First-principles data

Bi2O2Se (bismuth oxyselenide) (I4/mmm, #139) by r2SCAN+D3(BJ) → me* 0.18 m_0 [experiment: electron mass 0.17 m_e (tetragonal anti-ThCr2Si2 type, single crystal, in the basal plane, Shubnikov-de Haas)]
LiSbCr4O8 (Imm2, #44) by PBE → me* 0.86 m_0
ordered Mg0.375Zn0.625O (Pm, #6), +2.25% shear strain between [001] and [010] by PBEsol+D3 (remark: doubtful: the differences between the cells may be largely numerical noise or rounding) → me* 0.24 m_0
Hg3Cd4SeTe6 (Cm) by LAK → me* 0.05 m_0
berlinite aluminium phosphate (P3_221, #154), at 5 GPa by RPBE → me* 0.50 m_0
Cd2MgS3 (P6_3mc, #186), +1% biaxial strain in the (10-10) plane by PBE → me* 0.17 m_0
LaYSc2O6 (P-3m1) by r2SCAN+rVV10 → me* 0.93 m_0
Al2ScN3 (Cm, #8) by PBE → me* 0.34 m_0
HfSiC2 (P3m1), -1.5% biaxial strain in the (0001) plane by PBE (remark: doubtful) → me* 0.64 m_0
SnSi2O6 (C222), +1.5% biaxial strain in the (100) plane by r2SCAN → me* 0.62 m_0
YCs3Br6 (Fm-3m, #225) by LDA → me* 0.34 m_0
Ga2YLaO6 (R32, #155) by SCAN → me* 0.49 m_0
GaB5N4P2 (Cm, #8) by rev-vdW-DF2 → me* 0.89 m_0
Sr2HfZrO6 (P21/c), +0.8% biaxial strain in the (001) plane by LDA → me* 0.62 m_0
cubic perovskite LAO, +0.5% biaxial strain in the (001) plane by PBE → me* 0.56 m_0
Ga5P2As2Sb (Cm) by LDA → me* 0.04 m_0
ordered Ta1.5Nb0.5O5 (Pm, #6) by PBEsol → me* 0.60 m_0
Zn2MgO3 (P6_3mc, #186), at 6 GPa by PBEsol → me* 0.22 m_0
Hg2SO4 (mercury(I) sulfate) (P2/c, #13), -2% biaxial strain in the (001) plane by vdW-DF2 → me* 0.33 m_0
ordered Ba0.5Sr0.5HfO3 (P4/mmm, #123), +1.2% shear strain between [110] and [001] by r2SCAN (remark: doubtful: the result may have an error that comes from the set-up or the analysis) → me* 0.50 m_0
AlInO3 (P6_3/mmc, #194), at 3 GPa by PBEsol → me* 0.27 m_0
ordered Ge0.125Si0.875 (Amm2, #38), -0.5% biaxial strain in the (100) plane by rSCAN (remark: doubtful) → me* 0.32 m_0
In2GeSiO7 (Cm) by r2SCAN → me* 0.32 m_0
InCu2ScO4 (P2/m, #10), -1% biaxial strain in the (001) plane by PBE → me* 0.63 m_0
ordered K0.8Na0.2Cl (C2/m, #12), +1% biaxial strain in the (001) plane by PBE → me* 0.45 m_0
SnSrO2 (P4mm, #99) by PBE → me* 0.37 m_0
β-quartz GeO2 (P6222) by RPBE → me* 0.39 m_0
PtHfSe4 (P2/m, #10) by r2SCAN+D3(BJ) → me* 0.33 m_0
VCoSi (F-43m) by PBE → me* 0.36 m_0
ordered Sc0.8Ga0.2N (R-3m, #166) by PBEsol (remark: doubtful: the gap is so narrow that the bands may be inverted) → me* 0.29 m_0
Zr2ScKO6 (Amm2, #38) by r2SCAN → me* 1.63 m_0
SnTiCa2O6 (Fm-3m, #225) by PBEsol (remark: doubtful) → me* 2.01 m_0